Computed values

PET-OMAD-S (machine-learned potential) predicts that Cd2B2O5 [P-1] (+1% biaxial strain in the (010) plane) has a total energy per atom referenced to zero strain of 1.124 meV atom⁻¹ and a mean in-plane stress σ∥ (positive = tensile) of 1.522 GPa.

GGA-PBEsol gives Co₂Hf [Fd-3m] ((001)-plane biaxial strain: -0.5%) a mean density of states in a window of roughly ±0.2 eV centred on EF of 1.337 states/eV per atom, a spin polarization near EF of -3.34 %, a largest local spin magnetic moment μ_spin of 0.312 μ_B, a total energy per atom referenced to zero strain of 0.797 meV atom⁻¹ and a mean in-plane stress σ∥ (positive = tensile) of -1.663 GPa.

LDA predicts that GaIn₄ScN₆ [P3m1] (+1.5% biaxial strain parallel to (0001), zero out-of-plane strain) has a total energy per atom referenced to zero strain of 6.536 meV atom⁻¹ and a mean in-plane stress σ∥ (positive = tensile) of 5.022 GPa.

GGA-PBE predicts that NiMnCoFe [Pmmm] (+2% [100] uniaxial strain, lateral dimensions fixed) has a net magnetization of 1.1 μ_B/atom. When unstrained NiMnCoFe (fcc, Fm-3m) is measured, the saturation moment per atom is 0.19 μB (as-cast, not at 0 K).

revPBE gives NbTiGe₂Si₂ [C2] a mean density of states in a window of roughly ±0.2 eV centred on EF of 0.293 states/eV per atom.

GGA-PBE predicts that AlInScN₃ [Cc] has a length of lattice vector a of 10.27 Å, a b of 5.910 Å, a cell parameter along the c axis of 5.335 Å, a mass density of 4.694 g/cm^3 and a ⟨dNN⟩ of 1.988 Å.

GGA-PBEsol predicts that GaZnAu [F-43m] has an atomic volume of 18 A^3/atom.

PET-OMat-S (machine-learned potential) predicts that GaAlNP [Pm] ([001]–[100] shear strain: +1.5%) has a total energy per atom referenced to zero strain of 0.588 meV atom⁻¹ and a shear stress of 0.769 GPa.

CHGNet 0.3.0 (machine-learned potential) predicts that hexagonal diamond Si [P6₃/mmc] (+1.2% strain applied along the [1-100] axis) has an atomic volume of 20 A^3/atom. Experimentally, unstrained Si (Fd-3m) has a volume of 20.02 Å³/atom (298 K, diffraction).

MACE-MPA-0 (machine-learned potential) gives Ti₃ZrS₈ [C222] ((001)-plane biaxial strain: -0.5%) a total energy per atom referenced to zero strain of 0.212 meV atom⁻¹ and a mean in-plane stress σ∥ (positive = tensile) of -0.323 GPa.

GGA-PBEsol predicts that a two-dimensional structure of PtWS₄ has a ⟨dNN⟩ of 2.356 Å, a thickness between the outermost atoms of 3.225 Å, a length of lattice vector a of 3.284 Å, a b of 5.887 Å and a Pt-site bond length averaged over the 8 nearest neighbours of 2.568 Å.

mBJ gives TaSbO₅ [Amm2] an electron band mass of 0.54 m₀.

GGA-PBEsol predicts that 14H-SiC [P3m1] (at p = 2.5 GPa) (remark: doubtful: the differences between the cells may be largely numerical noise or rounding) has a computed bandgap energy of 1.7 eV. In experiments on SiC (6H, P63mc) at ambient pressure, the band gap is 3.0 eV (300 K).

vdW-DF-cx+U predicts that cubic HfO2 [Fm-3m] has a Voigt-Reuss-Hill Poisson ratio ν_VRH of 0.307, an isotropic aggregate VP of 6.244 km/s, an isotropic aggregate VS of 3.294 km/s and a θD from the mean sound velocity of 498.7 K. In experiments on HfO2 (P21/c), the Debye temperature is 484 K (polycrystal, from elastic constants, from sonic-resonance elastic moduli). In experiments on HfO2 (phase not stated), the Poisson's ratio is 0.25 (bulk value).

PBE+D3(BJ) predicts that 1T-SnSe2 [P-3m1] (+2.25% uniaxial strain along [11-20]) has a total energy per atom referenced to zero strain of 3.324 meV atom⁻¹ and a uniaxial normal stress (compression negative) of 1.811 GPa.

PET-OMAD-S (machine-learned potential) predicts that Co₆MgP₄ [P-6m2] (-1% strain applied along the [0001] axis) has a total energy per atom referenced to zero strain of 0.797 meV atom⁻¹ and a uniaxial normal stress (compression negative) of -2.272 GPa.

r²SCAN predicts that Sn₃N₄ [P31c] (+2.4% strain applied along the [1-100] axis) has a computed direct gap Eg,dir of 0.593 eV. In the lab, unstrained Sn3N4 (γ, spinel, Fd-3m) shows a band gap of 1.55 eV.

GGA-PBE predicts that ZnCd₂MgTe₄ [P3m1] has an electron band mass of 0.11 m₀.

HSE06 predicts that NaLi2CuTiSe4 [P-42m] (at 4 GPa) has a computed direct gap Eg,dir of 3.002 eV.

Stillinger-Weber (force field) predicts that zinc blende ZnS (-0.75% strain applied along the [111] axis) has a total energy per atom referenced to zero strain of 0.233 meV atom⁻¹ and a uniaxial normal stress (compression negative) of -0.409 GPa.

GLLB-SC predicts that AlAgCs₂F₆ [Fm-3m] has an electron band mass of 0.73 m₀.

vdW-DF2 predicts that Mo₃WSeTe₇ [Pm] ((001)-plane biaxial strain: +2.4%) has a mean density of states in a window of roughly ±0.4 eV centred on EF of 0.404 states/eV per atom.

RPBE gives B2 RuSc a B0 of 132 GPa.

GGA-PBE predicts that TaWMo2 [P2/m] has a B0 of 255 GPa.

GGA-PBE predicts that SnPb2S3 [I4/mmm] (remark: doubtful: the gap is so narrow that the bands may be crossed or inverted) has a computed direct gap Eg,dir of 0.065 eV.

GGA-PBE predicts that MoZrN₂ [P-3m1] has an atomic volume of 11 A^3/atom.

SevenNet-0 (machine-learned potential) predicts that Mo₃VGe₄Si₄ [Imm2] has a formation enthalpy of -0.3 eV per atom.

PET-OMat-S (machine-learned potential) predicts that Sn₆SbAs₃ [R-3m] has a B0 of 34 GPa.

LDA gives GaPbAg₄La₂ [R-3m] a length of lattice vector a of 4.974 Å, a cell parameter along the c axis of 24.07 Å, a mass density of 9.522 g/cm^3 and a ⟨dNN⟩ of 2.900 Å.

GGA-PBEsol gives a two-dimensional structure of NbO₂ a work function φ of 7.1 eV.

GGA-PBEsol gives MgO [Fm-3m] ((001)-plane biaxial strain: +2.4%) an electron band mass of 0.33 m₀.

r²SCAN gives Zn₃CdS₂Se₂ [R3m] ((11-20)-plane biaxial strain: +2.4%) an εs of 10.